Relaxed structures from a DFT study of interstitial Fe in GaSb (F-43m)

They can include metastable forms and reference structures, such as a clean host or a free molecule. Learned potentials proposed many of the starting structures, and made any amorphous part.

A periodic cell (FeGa27Sb27, charge -2), relaxed in r2SCAN+rVV10 with forces of up to 0.19 eV/Å left:
55
Lattice="9.157 0 -9.157 0 9.157 -9.157 9.157 9.157 0" pbc="T T T"
Sb 13.812 13.704 -16.871
Sb 10.741 10.631 -16.818
Sb 16.834 16.712 -16.838
Ga 9.171 12.118 -15.311
Ga 12.285 15.208 -15.335
Ga 15.295 18.206 -15.295
Ga 14.292 13.073 -14.312
Sb 16.878 13.643 -13.878
Sb 10.705 7.594 -13.771
Sb 7.646 10.608 -13.765
Sb 10.635 13.738 -13.849
Sb 13.724 16.793 -13.726
Sb 13.657 10.588 -13.643
Fe 12.936 14.356 -12.939
Ga 15.36 15.185 -12.348
Ga 9.205 9.133 -12.206
Ga 6.143 12.167 -12.231
Ga 12.19 12.195 -12.148
Sb 7.623 7.614 -10.75
Sb 7.718 13.706 -10.753
Sb 10.698 4.556 -10.711
Sb 13.77 7.594 -10.714
Sb 16.819 10.627 -10.745
Sb 4.635 10.655 -10.674
Sb 10.727 16.766 -10.725
Sb 10.654 10.707 -10.647
Sb 13.885 13.781 -10.637
Ga 6.166 15.2 -9.253
Ga 3.151 6.128 -9.188
Ga 9.17 6.118 -9.195
Ga 12.203 9.123 -9.203
Ga 15.291 12.103 -9.183
Ga 3.087 12.196 -9.186
Ga 9.191 18.278 -9.19
Ga 6.276 9.211 -9.115
Ga 9.099 12.143 -9.083
Sb 7.669 4.516 -7.69
Sb 4.671 7.643 -7.66
Sb 10.774 13.711 -7.722
Sb 10.714 7.615 -7.639
Sb 13.756 10.6 -7.646
Sb 7.483 10.879 -7.457
Ga 9.125 9.208 -6.253
Ga 9.257 15.199 -6.179
Ga 6.148 6.046 -6.148
Ga 3.108 9.097 -6.121
Ga 12.237 12.164 -6.138
Sb 7.673 7.626 -4.664
Sb 4.614 4.533 -4.612
Sb 10.694 10.644 -4.623
Ga 3.084 0.034 -3.063
Ga 3.082 6.065 -3.086
Ga 9.194 6.112 -3.135
Ga 6.134 9.085 -3.112
Ga 9.189 12.185 -3.097

A periodic cell (FeGa27Sb27, charge -3, atomic moments summing to 1.2 μB), relaxed in r2SCAN+rVV10 with forces of up to 0.25 eV/Å left:
55
Lattice="9.157 0 -9.157 0 9.157 -9.157 9.157 9.157 0" pbc="T T T"
Sb 13.873 13.679 -16.906
Sb 10.74 10.662 -16.804
Sb 16.828 16.722 -16.831
Ga 9.167 12.149 -15.287
Ga 12.367 15.134 -15.293
Ga 15.267 18.196 -15.269
Ga 14.313 13.051 -14.34
Sb 16.925 13.582 -13.973
Sb 10.696 7.606 -13.765
Sb 7.639 10.609 -13.763
Sb 10.61 13.76 -13.793
Sb 13.699 10.562 -13.673
Sb 13.688 16.839 -13.682
Fe 12.988 14.356 -12.978
Ga 15.327 15.081 -12.472
Ga 9.18 9.126 -12.184
Ga 6.137 12.163 -12.225
Ga 12.253 12.2 -12.184
Sb 7.57 7.551 -10.811
Sb 10.689 4.568 -10.706
Sb 13.764 7.611 -10.702
Sb 4.628 10.662 -10.655
Sb 10.68 10.71 -10.673
Sb 16.803 10.658 -10.744
Sb 7.713 13.709 -10.749
Sb 10.713 16.777 -10.708
Sb 13.855 13.842 -10.604
Ga 9.159 6.149 -9.195
Ga 12.18 9.119 -9.177
Ga 15.252 12.133 -9.186
Ga 3.091 12.218 -9.184
Ga 9.18 18.305 -9.18
Ga 3.129 6.142 -9.149
Ga 6.28 9.173 -9.146
Ga 9.117 12.124 -9.106
Sb 7.661 4.525 -7.69
Sb 10.771 13.706 -7.715
Sb 10.753 7.564 -7.597
Sb 4.66 7.657 -7.648
Sb 13.753 10.6 -7.635
Sb 7.51 10.836 -7.491
Ga 9.151 9.182 -6.255
Ga 9.279 15.209 -6.187
Ga 6.145 6.057 -6.142
Ga 3.096 9.109 -6.112
Ga 12.234 12.159 -6.126
Sb 7.671 7.636 -4.652
Sb 4.61 4.538 -4.604
Sb 10.683 10.647 -4.611
Ga 3.079 6.078 -3.08
Ga 9.166 6.124 -3.116
Ga 6.133 9.084 -3.1
Ga 9.188 12.203 -3.103
Ga 3.066 0.07 -3.041
Ga 6.169 6.054 -0.116

A periodic cell (FeGa64Sb64, charge +2, atomic moments summing to 3.6 μB), relaxed in r2SCAN+rVV10:
129
Lattice="-12.2093 0 12.2093 0 12.2093 12.2093 -12.2093 12.2093 0" pbc="T T T"
Ga -3.052 3.057 0.015
Ga -9.155 9.166 0.021
Ga -0.071 0.104 0.102
Ga -6.009 6.041 0.098
Ga -3.049 0.016 3.057
Ga -6.09 3.057 3.054
Ga -0.005 3.069 3.071
Ga -9.157 6.114 3.065
Ga -3.039 6.099 3.067
Ga -12.204 9.161 3.068
Ga -6.116 9.16 3.07
Ga -9.157 12.202 3.069
Sb -4.578 4.583 4.586
Sb -7.635 7.633 4.588
Sb -10.681 10.68 4.587
Sb -13.73 13.736 4.586
Ga -6.002 0.106 6.03
Ga -9.156 3.072 6.111
Ga -3.034 3.07 6.101
Ga -12.206 6.109 6.109
Ga -6.105 6.109 6.108
Ga -0.019 6.088 6.085
Ga -15.247 9.16 6.111
Ga -9.157 9.158 6.116
Ga -3.072 9.155 6.104
Ga -12.206 12.209 6.108
Ga -6.106 12.209 6.11
Ga -9.162 15.241 6.101
Sb -7.633 4.588 7.634
Sb -10.682 7.63 7.632
Sb -4.585 7.634 7.636
Sb -13.727 10.68 7.633
Sb -7.629 10.685 7.632
Sb -10.68 13.729 7.634
Sb -13.729 16.796 7.65
Sb -16.759 13.766 7.663
Ga -9.154 0.046 9.162
Ga -12.205 3.071 9.161
Ga -6.112 3.072 9.16
Ga -15.25 6.113 9.159
Ga -9.156 6.114 9.159
Ga -3.069 6.105 9.157
Ga -18.293 9.163 9.16
Ga -12.199 9.158 9.158
Ga -6.113 9.157 9.158
Ga -0.062 9.168 9.164
Ga -15.246 12.2 9.158
Ga -9.157 12.201 9.158
Ga -3.067 12.205 9.162
Ga -12.213 15.242 9.153
Ga -6.109 15.246 9.16
Ga -9.153 18.242 9.158
Sb -10.68 4.588 10.682
Sb -13.726 7.633 10.679
Sb -7.629 7.63 10.686
Sb -16.791 10.691 10.691
Sb -10.683 10.685 10.685
Sb -4.586 10.68 10.683
Sb -19.83 13.741 10.697
Sb -13.739 13.732 10.692
Sb -7.633 13.728 10.681
Sb -16.789 16.787 10.693
Sb -10.702 16.771 10.696
Sb -13.748 19.827 10.697
Ga -9.156 3.073 12.205
Ga -12.207 6.109 12.21
Ga -6.105 6.11 12.209
Ga -15.244 9.159 12.201
Ga -9.156 9.157 12.201
Ga -3.066 9.162 12.207
Ga -18.307 12.217 12.218
Ga -12.205 12.209 12.209
Ga -6.107 12.208 12.208
Ga -9.155 15.246 12.206
Ga -15.261 15.263 12.212
Ga -12.215 18.31 12.216
Sb -13.73 4.584 13.737
Sb -10.678 7.634 13.73
Sb -19.834 10.692 13.734
Sb -13.737 10.693 13.734
Sb -7.631 10.68 13.728
Sb -16.785 13.741 13.738
Sb -10.685 13.736 13.739
Sb -4.581 13.732 13.734
Sb -19.831 16.789 13.735
Sb -13.738 16.787 13.74
Sb -7.65 16.779 13.748
Sb -16.786 19.838 13.736
Sb -10.69 19.838 13.733
Sb -13.745 22.876 13.749
Sb -16.761 7.665 13.764
Sb -22.862 13.767 13.766
Ga -9.159 6.105 15.247
Ga -12.211 9.154 15.244
Ga -6.108 9.16 15.248
Ga -9.153 12.204 15.247
Ga -15.263 12.214 15.262
Ga -18.313 15.263 15.263
Ga -12.21 15.263 15.261
Ga -15.262 18.316 15.261
Sb -13.731 7.649 16.793
Sb -16.791 10.693 16.786
Sb -10.7 10.697 16.774
Sb -19.831 13.732 16.785
Sb -13.738 13.741 16.785
Sb -7.652 13.752 16.778
Sb -22.875 16.795 16.794
Sb -16.783 16.786 16.785
Sb -10.691 16.79 16.787
Sb -19.827 19.827 16.777
Sb -13.735 19.834 16.788
Sb -16.775 22.875 16.779
Ga -9.148 9.169 18.254
Ga -12.218 12.217 18.307
Ga -15.263 15.263 18.314
Ga -18.308 18.309 18.308
Sb -13.751 10.697 19.823
Sb -16.785 13.735 19.838
Sb -10.694 13.74 19.831
Sb -19.827 16.769 19.819
Sb -13.737 16.789 19.834
Sb -16.79 19.836 19.833
Sb -19.807 22.943 19.771
Sb -22.88 19.854 19.853
Fe -21.264 21.476 21.467
Sb -13.746 13.751 22.875
Sb -16.778 16.78 22.874
Sb -19.81 19.762 22.926
Sb -22.968 22.938 22.923

A periodic cell (FeGa64Sb64, atomic moments summing to 2.2 μB), relaxed in r2SCAN+rVV10:
129
Lattice="-12.2093 0 12.2093 0 12.2093 12.2093 -12.2093 12.2093 0" pbc="T T T"
Ga -0.006 0.008 0.005
Ga -3.049 3.05 0.005
Ga -6.095 6.096 0.002
Ga -9.175 9.171 0.008
Ga -3.048 0.007 3.048
Ga -0.006 3.049 3.046
Ga -6.106 3.055 3.053
Ga -9.156 6.103 3.052
Ga -3.054 6.109 3.053
Ga -12.209 9.157 3.055
Ga -9.155 12.208 3.055
Sb -4.577 4.58 4.577
Sb -7.631 7.632 4.576
Sb -10.682 10.683 4.58
Sb -13.734 13.735 4.583
Ga -6.092 0.009 6.091
Ga -9.156 3.053 6.104
Ga -3.053 3.055 6.106
Ga -12.211 6.104 6.106
Ga -6.104 6.106 6.104
Ga -15.26 9.167 6.093
Ga -9.157 9.157 6.106
Ga -12.209 12.207 6.108
Ga -9.168 15.261 6.096
Sb -7.631 4.58 7.63
Sb -10.686 7.631 7.631
Sb -4.577 7.632 7.63
Sb -13.738 10.682 7.63
Sb -7.63 10.686 7.63
Sb -16.785 13.735 7.631
Sb -10.683 13.736 7.629
Sb -13.732 16.787 7.628
Ga -9.173 0.013 9.171
Ga -12.21 3.056 9.156
Ga -6.105 3.052 9.156
Ga -15.261 6.096 9.167
Ga -9.158 6.107 9.157
Ga -3.051 6.104 9.155
Ga -12.213 9.157 9.157
Ga -6.106 9.157 9.156
Ga -0.007 9.172 9.173
Ga -15.268 12.202 9.157
Ga -9.158 12.211 9.157
Ga -3.054 12.209 9.155
Ga -12.208 15.262 9.156
Ga -6.094 15.259 9.169
Sb -10.684 4.581 10.683
Sb -13.738 7.631 10.683
Sb -7.631 7.632 10.685
Sb -16.808 10.662 10.662
Sb -10.684 10.682 10.683
Sb -4.58 10.683 10.682
Sb -19.838 13.735 10.687
Sb -13.736 13.732 10.682
Sb -7.629 13.736 10.683
Sb -16.786 16.786 10.684
Sb -10.672 16.795 10.672
Sb -13.737 19.838 10.685
Ga -9.156 3.056 12.208
Ga -12.209 6.11 12.207
Ga -6.106 6.104 12.21
Ga -15.268 9.158 12.203
Ga -9.157 9.157 12.212
Ga -3.054 9.157 12.208
Ga -18.311 12.203 12.204
Ga -12.21 12.208 12.211
Ga -6.107 12.208 12.208
Ga -15.26 15.26 12.21
Ga -9.156 15.262 12.208
Ga -12.207 18.312 12.207
Sb -13.736 4.585 13.734
Sb -16.786 7.631 13.732
Sb -10.685 7.631 13.736
Sb -19.84 10.684 13.734
Sb -13.735 10.68 13.735
Sb -7.63 10.683 13.736
Sb -22.888 13.736 13.736
Sb -16.786 13.734 13.735
Sb -10.683 13.733 13.736
Sb -4.583 13.735 13.734
Sb -19.842 16.788 13.738
Sb -13.737 16.787 13.737
Sb -7.629 16.786 13.733
Sb -16.786 19.839 13.734
Sb -10.687 19.838 13.738
Sb -13.736 22.891 13.735
Ga -9.169 6.097 15.26
Ga -18.313 9.157 15.26
Ga -12.204 9.157 15.267
Ga -6.092 9.169 15.257
Ga -15.26 12.209 15.26
Ga -9.158 12.202 15.268
Ga -18.315 15.262 15.263
Ga -12.21 15.26 15.26
Ga -15.265 18.314 15.265
Sb -13.733 7.63 16.786
Sb -16.786 10.683 16.786
Sb -10.664 10.661 16.806
Sb -19.842 13.737 16.788
Sb -13.735 13.734 16.787
Sb -7.631 13.736 16.783
Sb -22.899 16.783 16.781
Sb -16.797 16.794 16.796
Sb -10.685 16.786 16.787
Sb -19.832 19.838 16.759
Sb -13.735 19.839 16.787
Sb -16.783 22.9 16.783
Ga -12.209 6.098 18.305
Ga -15.259 9.156 18.313
Ga -18.313 12.211 18.313
Ga -12.204 12.203 18.311
Ga -15.263 15.263 18.315
Ga -18.324 18.324 18.323
Ga -21.342 21.346 18.341
Sb -13.736 10.685 19.839
Sb -16.787 13.736 19.841
Sb -10.688 13.738 19.837
Sb -19.835 16.762 19.838
Sb -13.738 16.787 19.842
Sb -16.763 19.837 19.834
Sb -19.842 22.936 19.841
Sb -22.923 19.841 19.851
Fe -19.853 19.871 19.863
Ga -18.344 21.347 21.345
Ga -21.354 18.323 21.357
Sb -13.737 13.737 22.888
Sb -16.783 16.784 22.898
Sb -19.85 19.84 22.927
Sb -22.898 22.901 22.898

A periodic cell (FeGa64Sb64, charge +1, atomic moments summing to 2.9 μB), relaxed in r2SCAN+rVV10:
129
Lattice="-12.2093 0 12.2093 0 12.2093 12.2093 -12.2093 12.2093 0" pbc="T T T"
Ga -3.055 -0.001 3.055
Ga -3.071 6.109 3.072
Ga -9.155 12.194 3.071
Ga -12.211 15.262 3.061
Sb -7.626 7.639 4.52
Sb -4.591 4.562 4.591
Sb -10.693 10.668 4.594
Sb -13.737 13.733 4.579
Ga -6.087 6.139 6.086
Ga -15.266 9.157 6.108
Ga -9.123 9.167 6.101
Ga -12.213 12.212 6.116
Ga -15.259 15.254 6.12
Sb -4.523 7.637 7.627
Sb -13.74 10.684 7.632
Sb -7.623 10.741 7.627
Sb -16.796 13.735 7.634
Sb -10.684 13.744 7.628
Sb -13.729 16.789 7.627
Sb -7.663 4.604 7.663
Fe -7.67 7.543 7.657
Sb -10.677 7.607 7.658
Ga -6.103 9.161 9.128
Ga -18.315 9.159 9.157
Ga -12.209 9.174 9.17
Ga -21.366 12.207 9.157
Ga -15.268 12.21 9.166
Ga -9.177 12.233 9.177
Ga -3.071 12.193 9.156
Ga -18.305 15.275 9.169
Ga -12.208 15.265 9.161
Ga -15.241 18.296 9.179
Ga -9.158 18.315 9.158
Ga -9.266 6.019 9.267
Sb -13.735 7.629 10.679
Sb -7.66 7.606 10.68
Sb -16.791 10.681 10.685
Sb -10.687 10.694 10.688
Sb -4.595 10.667 10.694
Sb -19.843 13.74 10.678
Sb -13.734 13.736 10.681
Sb -7.627 13.744 10.684
Sb -16.778 16.786 10.691
Sb -10.682 16.789 10.683
Sb -13.728 19.845 10.685
Sb -10.761 4.502 10.76
Ga -18.316 6.11 12.204
Ga -12.245 6.116 12.245
Ga -21.363 9.158 12.205
Ga -15.258 9.161 12.206
Ga -9.17 9.174 12.21
Ga -18.312 12.216 12.204
Ga -12.215 12.218 12.216
Ga -6.116 12.212 12.214
Ga -21.354 15.232 12.245
Ga -15.253 15.256 12.216
Ga -9.16 15.265 12.209
Ga -3.062 15.262 12.211
Ga -18.302 18.306 12.209
Ga -12.208 18.313 12.208
Ga -15.26 21.356 12.215
Ga -12.21 24.416 12.21
Sb -16.784 7.628 13.731
Sb -10.68 7.629 13.737
Sb -19.843 10.692 13.728
Sb -13.734 10.681 13.734
Sb -7.632 10.684 13.741
Sb -16.79 13.738 13.734
Sb -10.68 13.736 13.735
Sb -4.58 13.733 13.737
Sb -19.841 16.794 13.737
Sb -13.735 16.791 13.735
Sb -7.626 16.788 13.729
Sb -16.791 19.841 13.74
Sb -10.685 19.845 13.728
Sb -13.736 22.894 13.737
Sb -13.758 4.571 13.758
Sb -22.901 13.716 13.758
Ga -18.286 9.19 15.236
Ga -9.178 18.297 15.241
Ga -12.206 9.16 15.259
Ga -6.108 9.157 15.267
Ga -15.25 12.222 15.251
Ga -9.166 12.21 15.268
Ga -18.311 15.267 15.259
Ga -12.214 15.257 15.254
Ga -6.12 15.253 15.26
Ga -21.365 18.317 15.268
Ga -15.264 18.309 15.265
Ga -12.215 21.356 15.26
Sb -13.73 7.629 16.785
Sb -16.775 10.698 16.777
Sb -10.685 10.681 16.791
Sb -19.843 13.744 16.783
Sb -13.732 13.738 16.79
Sb -7.635 13.734 16.796
Sb -22.892 16.789 16.788
Sb -16.79 16.788 16.79
Sb -10.689 16.786 16.779
Sb -19.84 19.841 16.791
Sb -13.74 19.841 16.791
Sb -16.788 22.893 16.789
Ga -15.237 9.187 18.289
Ga -9.157 9.158 18.315
Ga -18.285 12.239 18.288
Ga -12.204 12.216 18.313
Ga -21.363 15.27 18.316
Ga -15.257 15.268 18.311
Ga -9.168 15.274 18.306
Ga -24.413 18.319 18.316
Ga -18.315 18.316 18.315
Ga -12.208 18.307 18.302
Ga -18.317 24.415 18.317
Sb -13.728 10.691 19.844
Sb -16.781 13.745 19.845
Sb -10.678 13.739 19.843
Sb -19.84 16.793 19.841
Sb -13.736 16.794 19.842
Sb -22.889 19.842 19.841
Sb -16.791 19.841 19.84
Sb -19.841 22.891 19.841
Ga -12.204 9.159 21.364
Ga -12.245 15.231 21.355
Ga -18.315 15.271 21.363
Ga -15.268 18.317 21.366
Sb -13.758 13.716 22.901
Sb -16.788 16.79 22.893
Sb -19.841 19.842 22.889
Sb -22.892 22.894 22.893

A periodic cell (FeGa27Sb27, charge +1, atomic moments summing to 2.8 μB), relaxed in r2SCAN+rVV10:
55
Lattice="9.157 0 -9.157 0 9.157 -9.157 9.157 9.157 0" pbc="T T T"
Sb 10.728 10.692 -16.824
Sb 13.745 13.752 -16.788
Sb 16.823 16.813 -16.794
Ga 6.127 9.157 -15.274
Ga 9.197 12.198 -15.294
Ga 12.23 15.271 -15.262
Sb 10.7 7.657 -13.761
Sb 7.668 10.678 -13.767
Sb 13.752 10.729 -13.769
Sb 10.698 13.74 -13.761
Sb 16.81 13.759 -13.754
Sb 13.758 16.799 -13.753
Ga 6.127 6.118 -12.229
Ga 12.189 6.157 -12.191
Ga 9.174 9.155 -12.225
Ga 15.277 9.244 -12.217
Ga 6.142 12.167 -12.231
Ga 12.239 12.237 -12.23
Sb 10.696 4.599 -10.689
Sb 7.651 7.638 -10.704
Sb 13.781 7.657 -10.719
Sb 4.595 10.693 -10.695
Sb 10.731 10.676 -10.732
Sb 16.831 10.731 -10.698
Sb 13.76 13.757 -10.705
Sb 10.702 16.816 -10.696
Sb 7.649 13.74 -10.575
Ga 6.131 3.081 -9.185
Ga 3.083 6.122 -9.184
Ga 9.166 6.114 -9.174
Ga 6.136 9.161 -9.181
Ga 12.251 9.164 -9.19
Ga 9.261 12.166 -9.155
Ga 15.25 6.155 -9.12
Sb 10.738 7.617 -7.682
Sb 7.647 10.704 -7.664
Sb 13.79 10.68 -7.673
Sb 10.712 13.772 -7.652
Sb 7.664 4.581 -7.645
Sb 4.596 7.653 -7.646
Ga 6.154 6.134 -6.154
Ga 9.27 9.212 -6.212
Ga 12.219 12.169 -6.197
Ga 0.022 6.116 -6.114
Ga 3.081 9.176 -6.113
Ga 6.14 12.237 -6.127
Sb 4.488 4.585 -4.591
Sb 7.678 7.791 -4.62
Sb 10.718 10.708 -4.592
Fe 6.854 5.39 -3.79
Ga 3.08 0.01 -3.079
Ga 0.031 3.086 -3.082
Ga 9.209 6.132 -3.086
Ga 0.016 0.024 -0.018
Ga 3.083 3.081 -0.023

A periodic cell (FeGa27Sb27, charge +1, atomic moments summing to 2.9 μB), relaxed in r2SCAN+rVV10:
55
Lattice="9.157 0 -9.157 0 9.157 -9.157 9.157 9.157 0" pbc="T T T"
Sb 10.66 10.707 -16.81
Sb 13.743 13.732 -16.795
Sb 16.791 16.764 -16.785
Ga 12.243 9.199 -15.252
Ga 12.213 15.25 -15.273
Ga 15.268 18.289 -15.264
Ga 9.114 12.196 -15.193
Sb 10.67 7.669 -13.782
Sb 7.619 10.628 -13.704
Sb 13.761 10.716 -13.729
Sb 10.693 13.73 -13.738
Sb 16.794 13.736 -13.745
Sb 13.741 16.767 -13.746
Ga 9.164 9.122 -12.178
Ga 15.296 9.204 -12.207
Ga 6.108 12.2 -12.21
Ga 12.211 12.203 -12.202
Ga 9.166 15.235 -12.203
Ga 15.27 15.253 -12.215
Ga 12.225 18.291 -12.223
Sb 10.846 4.592 -10.84
Sb 7.662 7.559 -10.664
Sb 13.8 7.678 -10.654
Sb 4.604 10.641 -10.701
Sb 10.692 10.669 -10.687
Sb 7.642 13.713 -10.689
Sb 13.742 13.735 -10.688
Sb 10.701 16.77 -10.697
Sb 16.852 10.736 -10.646
Fe 9.21 3.379 -9.154
Ga 9.174 5.969 -9.175
Ga 6.143 9.13 -9.17
Ga 12.192 9.132 -9.154
Ga 3.103 12.207 -9.206
Ga 9.17 12.19 -9.164
Ga 6.126 15.233 -9.166
Ga 12.213 15.242 -9.157
Ga 9.172 18.252 -9.154
Ga 15.214 12.207 -9.12
Sb 10.669 7.564 -7.667
Sb 4.555 7.664 -7.663
Sb 13.724 10.643 -7.621
Sb 7.644 10.671 -7.643
Sb 10.694 13.718 -7.642
Sb 7.516 4.569 -7.502
Ga 3.071 3.054 -6.111
Ga 9.183 9.136 -6.145
Ga 6.127 12.204 -6.125
Ga 9.178 15.237 -6.118
Ga 6.057 6.256 -6.029
Sb 4.604 4.586 -4.593
Sb 10.715 10.647 -4.612
Sb 7.688 7.673 -4.543
Ga 3.174 6.266 -3.151
Ga 0.065 3.061 -3.123

A periodic cell (FeGa27Sb27, charge +1, atomic moments summing to 2.9 μB), relaxed in r2SCAN+rVV10:
55
Lattice="9.157 0 -9.157 0 9.157 -9.157 9.157 9.157 0" pbc="T T T"
Ga 15.26 15.252 -18.3
Sb 10.668 10.663 -16.794
Sb 13.761 13.68 -16.768
Sb 16.777 16.779 -16.782
Ga 12.195 9.156 -15.271
Ga 18.291 15.255 -15.261
Ga 12.215 15.231 -15.199
Sb 13.784 10.698 -13.788
Fe 13.776 13.607 -13.761
Sb 16.759 13.687 -13.756
Sb 10.688 7.609 -13.741
Sb 7.626 10.675 -13.727
Sb 10.611 13.725 -13.724
Sb 13.716 16.841 -13.724
Ga 9.148 9.12 -12.236
Ga 15.261 9.154 -12.2
Ga 12.199 12.231 -12.202
Ga 18.302 12.183 -12.193
Ga 15.183 15.241 -12.205
Sb 10.682 4.564 -10.683
Sb 7.631 7.579 -10.707
Sb 13.738 7.608 -10.691
Sb 10.719 10.629 -10.725
Sb 4.582 10.679 -10.676
Sb 16.787 10.664 -10.673
Sb 7.617 13.708 -10.665
Sb 10.668 16.781 -10.67
Sb 13.712 13.726 -10.602
Ga 9.156 6.074 -9.156
Ga 6.084 9.098 -9.194
Ga 12.233 9.127 -9.157
Ga 3.033 12.18 -9.151
Ga 9.21 12.185 -9.216
Ga 9.142 18.291 -9.15
Ga 6.125 3.015 -9.137
Ga 3.004 6.118 -9.11
Sb 7.731 10.568 -7.73
Sb 7.623 4.574 -7.625
Sb 4.579 7.62 -7.616
Sb 10.715 7.582 -7.636
Sb 13.724 10.677 -7.626
Sb 10.656 13.71 -7.615
Ga 6.242 12.096 -6.239
Ga 6.114 0.008 -6.119
Ga 9.135 3.013 -6.129
Ga 6.097 6.086 -6.095
Ga 9.195 9.095 -6.089
Ga 12.207 12.203 -6.1
Sb 4.575 4.568 -4.575
Sb 7.618 7.623 -4.577
Sb 10.67 10.682 -4.586
Ga 6.097 3.043 -3.054
Ga 3.048 6.085 -3.052
Ga 3.01 0.019 -3.019
Ga 9.116 6.114 -3.014

A periodic cell (FeGa27Sb27, charge +2, net moment 4 μB), relaxed in HSE06:
55
Lattice="9.157 0 -9.157 0 9.157 -9.157 9.157 9.157 0" pbc="T T T"
Sb 10.746 10.711 -16.774
Sb 13.758 13.734 -16.806
Sb 16.801 16.761 -16.795
Sb 13.756 10.674 -13.765
Sb 16.794 13.729 -13.763
Sb 13.794 16.84 -13.823
Sb 10.698 7.621 -13.743
Sb 7.667 10.711 -13.692
Sb 10.692 13.735 -13.747
Ga 6.149 6.112 -12.23
Ga 9.181 9.13 -12.221
Ga 12.217 12.136 -12.223
Fe 12.302 15.373 -12.141
Sb 10.694 4.585 -10.703
Sb 7.632 7.646 -10.687
Sb 13.737 7.625 -10.703
Sb 4.6 10.688 -10.684
Sb 10.675 10.674 -10.684
Sb 16.791 10.693 -10.734
Sb 7.635 13.73 -10.684
Sb 13.776 13.66 -10.665
Sb 10.617 16.839 -10.653
Ga 9.181 6.113 -9.193
Ga 12.223 9.143 -9.188
Ga 6.122 9.169 -9.162
Ga 9.163 12.208 -9.17
Ga 9.094 0.121 -9.063
Ga 6.21 3.003 -9.074
Ga 3.053 6.113 -9.132
Sb 4.598 7.646 -7.652
Sb 10.674 7.657 -7.657
Sb 13.707 10.694 -7.651
Sb 7.657 4.639 -7.627
Sb 7.636 10.701 -7.647
Sb 10.68 13.727 -7.646
Ga 6.222 0.125 -6.192
Ga 9.132 3.035 -6.151
Ga 12.223 6.123 -6.179
Ga 3.059 3.07 -6.106
Ga 0.024 6.104 -6.104
Ga 6.091 6.112 -6.103
Ga 3.063 9.131 -6.103
Ga 9.155 9.172 -6.13
Ga 6.113 12.209 -6.121
Sb 4.581 4.585 -4.591
Sb 7.629 7.657 -4.612
Sb 10.673 10.693 -4.609
Ga 3.06 0.056 -3.069
Ga 0.019 3.071 -3.068
Ga 6.096 3.072 -3.061
Ga 3.062 6.097 -3.066
Ga 9.103 6.121 -3.062
Ga 6.097 9.141 -3.062
Ga 3.066 3.074 -0.029
Ga 6.104 6.112 -0.025

A periodic cell (FeGa27Sb27, charge +1, net moment 3 μB), relaxed in HSE06 with forces of up to 0.11 eV/Å left:
55
Lattice="9.157 0 -9.157 0 9.157 -9.157 9.157 9.157 0" pbc="T T T"
Sb 10.667 10.647 -16.775
Sb 13.737 13.73 -16.794
Sb 16.785 16.769 -16.782
Ga 12.216 15.251 -15.262
Ga 15.264 18.295 -15.26
Ga 9.16 12.177 -15.231
Sb 10.711 7.585 -13.717
Sb 7.628 10.657 -13.725
Sb 13.752 10.716 -13.746
Sb 10.691 13.724 -13.742
Sb 16.797 13.735 -13.735
Sb 13.742 16.772 -13.74
Ga 9.183 9.146 -12.207
Ga 6.119 12.205 -12.203
Ga 12.205 12.208 -12.199
Ga 9.177 15.224 -12.192
Ga 15.266 15.254 -12.212
Ga 12.221 18.295 -12.218
Ga 12.081 5.986 -12.082
Sb 7.652 7.613 -10.695
Sb 13.714 7.581 -10.703
Sb 16.775 10.647 -10.667
Sb 4.582 10.674 -10.696
Sb 10.694 10.674 -10.689
Sb 7.644 13.718 -10.68
Sb 13.746 13.726 -10.688
Sb 10.692 16.779 -10.693
Sb 10.594 4.467 -10.593
Ga 12.209 9.145 -9.173
Ga 6.143 9.165 -9.191
Ga 9.171 12.188 -9.164
Ga 15.236 12.177 -9.157
Ga 6.122 15.235 -9.163
Ga 12.194 15.227 -9.175
Ga 9.157 18.273 -9.156
Ga 9.115 6.086 -9.112
Ga 3.074 12.154 -9.121
Sb 4.594 7.62 -7.691
Sb 7.61 4.524 -7.609
Sb 10.694 7.61 -7.645
Sb 7.645 10.675 -7.642
Sb 13.727 10.659 -7.624
Sb 10.687 13.719 -7.641
Ga 6.127 6.105 -6.122
Ga 3.097 9.15 -6.123
Ga 9.189 9.162 -6.136
Ga 6.14 12.218 -6.133
Ga 12.206 12.203 -6.112
Ga 9.171 15.237 -6.119
Fe 4.543 7.518 -4.555
Sb 7.687 7.622 -4.585
Sb 10.694 10.672 -4.578
Sb 4.536 4.587 -4.534
Ga 6.116 9.143 -3.086
Ga 9.122 12.155 -3.072
